PBEsol predicts that Mg2CdZnTe4 (No. 8) (+0.75% uniaxial strain parallel to [010]) has a theoretical smallest direct gap of 1.404 eV.

r²SCAN gives Ge3Si7 (Imm2) (remark: without LO-TO splitting) a highest-frequency Γ mode without LO–TO splitting of 502 cm^-1. In experiments on Ge3Si7 (alloy, Fd-3m), the highest zone-centre phonon is 499 cm⁻¹ (film, Raman).